compound & symmetry & case & observed & functional & result \\
\hline
InGa$_2$As$_3$ & P3m1 & silicon atom occupying a gallium lattice site (site 2 of 2), 1 of 8 replaced & - & GGA-PBE & lattice constant a 4.186 Å; lattice constant c 10.21 Å; mean distance from the doped site to its 4 nearest neighbours 2.463 Å; change in volume per atom 0.332 % \\
YScInN$_3$ & P3m1 & zirconium atom occupying an yttrium lattice site, 1 of 4 replaced & - & GGA-PBE & lattice constant a 3.330 Å; lattice constant c 8.032 Å; mean distance from the doped site to its 6 nearest neighbours 2.294 Å; change in volume per atom -1.618 % \\
MgO2 & R-3m & Li substituting for Mg, 1 in 8 & - & GGA-PBEsol & lattice constant a 3.160 Å; lattice constant c 10.37 Å; mean distance from the doped site to its 6 nearest neighbours 2.105 Å; change in volume per atom -0.755 % \\
arsenic triselenide (As$_2$Se$_3$) & C2/m & - & a = 13.37, b = 3.73, c = 9.31 Å (powder, diffraction, on the paper's own axes); As2Se3 (amorphous, glass): density = 4.64 g/cm³ & PBE+D3(BJ) & lattice constant a 13.20 Å; lattice constant b 3.746 Å; lattice constant c 9.259 Å; density 5.642 g/cm³; mean distance to the nearest neighbour 2.538 Å; β of the conventional cell 96.11 ° \\
ZrTi$_3$Si$_8$ & Amm2 & - & - & r²SCAN & lattice constant a 7.177 Å; lattice constant b 3.574 Å; lattice constant c 13.89 Å \\
Al4PAs3 & Pmm2 & Sb substituting for As (site 2 of 2), 1 in 12 & - & r²SCAN & lattice constant a 3.998 Å; lattice constant b 8.000 Å; lattice constant c 5.653 Å; mean distance from the doped site to its 4 nearest neighbours 2.612 Å; change in volume per atom 1.643 % \\
RuCoNiGe$_6$ & P3m1 & - & - & GGA-PBE & lattice constant a 4.069 Å; lattice constant c 10.13 Å \\
Sn$_3$Ge$_2$Si & P3m1 & - & - & GGA-PBE & lattice constant a 4.353 Å; lattice constant c 10.66 Å \\
In$_3$GaAl$_2$P$_6$ & P3m1 & tin atom occupying a phosphorus lattice site (site 4 of 6), with 16.7% tin & - & GGA-PBEsol & lattice constant a 4.005 Å; lattice constant c 20.60 Å; mean distance from the doped site to its 4 nearest neighbours 2.797 Å; change in volume per atom 4.540 % \\
ZrTiGe$_2$ & P$\bar{6}$m2 & - & - & GGA-PBE & lattice constant a 3.962 Å; lattice constant c 5.610 Å; density 6.193 g/cm³; mean distance to the nearest neighbour 2.652 Å; shortest distance between two atoms 2.620 Å \\
PdTeSe & P3m1 & - & - & GGA-PBEsol & lattice constant a 3.899 Å; lattice constant c 4.878 Å \\
rhombohedral perovskite lanthanum cobaltite & - & iron atom occupying a cobalt lattice site, 1 of 8 replaced & - & GGA-PBEsol & lattice constant a 5.406 Å; lattice constant c 12.94 Å; mean distance from the doped site to its 6 nearest neighbours 1.925 Å; change in volume per atom 1.104 % \\